Computed values

Compound, Symmetry, System, Theory, Volume [Å³ per atom], experiment
CaRhZn2, R3m, -, DFT (PBEsol), 19.8, -
Zr2Cd, "I4/mmm, no. 139", -, PET-OMAD-S (machine-learned potential), 21.3, -
AcAgOSe, "P4/nmm, no. 129", -, r²SCAN+D3(BJ), 21.0, -
Sc3Ni2Zn, P4/mmm, -2.4% biaxial strain in the (100) plane, r²SCAN-L, 16.2, -
Ag5Cu, "P-3m1, no. 164", -, DFT (PBEsol), 15.9, -
A-type yttrium sesquioxide, -, -, PET-MAD-S 1.6 (machine-learned potential), 13.6, Y2O3 (Ia-3): volume = 14.81 Å³/atom (diffraction)
Ge2C, "Imm2, no. 44", -, TM, 14.7, -
CuNi2InSb, "P3m1, no. 156", -, MS-PBEl, 15.7, -